Computed values

[PBEsol] Ba3ZrTi2O9 [P-3m1]: lattice constant a = 5.726 Å, unit-cell edge length c = 7.021 Å, mass density = 6.189 g/cc, average distance from each atom to its closest neighbor = 2.162 Å
[MACE-MPA-0 (machine-learned potential)] Al1 Cu1 Ni1 Rh1 [F-43m]: GH = 30.48 GPa, VRH-averaged elastic modulus E = 86.12 GPa, single-crystal elastic constant C11 = 166.1 GPa, single-crystal elastic constant C12 = 164.0 GPa, single-crystal elastic constant C44 = 96.60 GPa, Poisson's ratio (Voigt–Reuss–Hill average) = 0.413
[PBEsol] Be4 La2 O10 Sc1 Y1 [P1], -1% axial strain in the [001] direction: longest O–neighbour distance in the first coordination sphere = 1.683 Å, mean ε_trans = 0.155 %
[LDA] zinc-blende ZnS [F-43m], (001)-plane biaxial strain: +1.6%: electron band mass = 0.17 m₀; vs experimental value: unstrained ZnS (F-43m): electron mass 0.2 m_e (infrared cyclotron resonance in pulsed fields)
[MACE-MPA-0 (machine-learned potential)] Cu2 Ni1 Sn1 [F-43m]: formation enthalpy = -0.04 eV atom⁻¹; vs experimental value: Cu2 Ni1 Sn1 (alloy, Fm-3m): formation enthalpy -56.39 kJ/mol (298 K, tin solution drop calorimetry)
[PBE] Cl6 K1 Li1 Mo1 [F-43m]: net spin moment = 0.22 μ_B/atom
[PBE] Cd2 Cu1 Se4 Sn1 [C2/m], at a pressure of 12 GPa: cell volume per atom = 19.6 Å^3/atom
[PBE] B2AsSb [P3m1]: mass density = 5.641 g/cc, average distance from each atom to its closest neighbor = 2.137 Å, lattice constant a = 3.552 Å, unit-cell edge length c = 5.880 Å, mean bond length between the B site and its 4 nearest neighbours = 2.186 Å
[PBEsol] Au2 Pd1 Sn3 [P-3m1] (remark: without LO-TO splitting): ω_max(Γ) = 187 cm⁻¹
[GFN1-xTB (tight binding)] Mo3 S4 Se4 W1 [P3m1], +3% axial strain in the [11-20] direction (remark: doubtful: it relaxed to a cell whose proportions differ from the given one's by over 8%): energy difference ΔE with respect to the unstrained lattice = 6.838 meV/atom, uniaxial stress σ (positive in tension) = 3.831 GPa
[LDA] Ba2 Bi1 O6 Ta1 [P4/mmm], at a pressure of 6 GPa: DOS near EF (about ±0.2 eV) = 0.092 states/eV per atom
[PBEsol] Cu1 Ga1 O2 [R3m], -0.5% axial strain in the [1-100] direction: lattice constant a = 3.238 Å, unit-cell edge length c = 15.61 Å, mass density = 5.782 g/cc, average distance from each atom to its closest neighbor = 1.898 Å, minimum first-shell coordination distance d_min of Cu = 1.949 Å, longest Cu–neighbour distance in the first coordination sphere = 1.960 Å; vs experimental value: unstrained Cu1 Ga1 O2 (R-3m): density 6.034 g/cm³ (X-ray)
[EAM (force field)] Co1 Fe3 Ni8 [Pmmm], -2.25% biaxial strain in (100), no Poisson relaxation: energy difference ΔE with respect to the unstrained lattice = 12.68 meV/atom, mean biaxial stress (tension positive) = -8.594 GPa
[PBEsol] Hg1 S2 Zn1 [Cm], -1.5% axial strain in the [010] direction: direction-averaged hole mass mh (harmonic mean) = 0.194 m₀, energy difference ΔE with respect to the unstrained lattice = 1.005 meV/atom, uniaxial stress σ (positive in tension) = -0.913 GPa
[PBE0@PBE] Ge1 Mg4 O8 Si1 [P3m1], +1.6% axial strain in the [0001] direction: calculated direct gap Eg,dir = 6.454 eV
[SevenNet-l3i5 (machine-learned potential)] Al1 Ga1 P2 [Pmn21]: formation enthalpy = -0.54 eV atom⁻¹
[r2SCAN+rVV10] SnSi2Ge3 [Cc], +0.75% biaxial strain in the (001) plane (remark: doubtful): electron band mass = 0.13 m₀
[MACE-MPA-0 (machine-learned potential)] thortveitite-type Y2Si2O7, +1.6% axial strain in the [001] direction: energy difference ΔE with respect to the unstrained lattice = 1.232 meV/atom, uniaxial stress σ (positive in tension) = 1.852 GPa
[PBEsol] wurtzite InN, (0001)-plane biaxial strain: +1.2%: lowest Γ-point phonon frequency excluding acoustic modes (imaginary reported as negative) = 77.71 cm⁻¹
[PET-OMAD-S (machine-learned potential)] Hf3 N5 Ti1 Zr1 [Imm2]: lowest Γ-point phonon frequency excluding acoustic modes (imaginary reported as negative) = 102.1 cm⁻¹
[PET-OMat-S (machine-learned potential)] C5 Si4 Ta1 [R3m]: formation enthalpy = -0.11 eV atom⁻¹
[r²SCAN] Hf2TiMoC4 [C2/m], -1% uniaxial strain along [010]: lattice constant a = 10.55 Å, b lattice parameter = 3.138 Å, unit-cell edge length c = 5.500 Å, mass density = 10.17 g/cc, average distance from each atom to its closest neighbor = 2.213 Å, minimum first-shell coordination distance d_min of Ti = 2.195 Å
[PET-OMat-S (machine-learned potential)] Cd1 O2 Se1 Zr1 [P4/mmm]: cell volume per atom = 18.8 Å^3/atom
[PBE] Cd2 Co9 Er1 [R-3m]: cell volume per atom = 13.7 Å^3/atom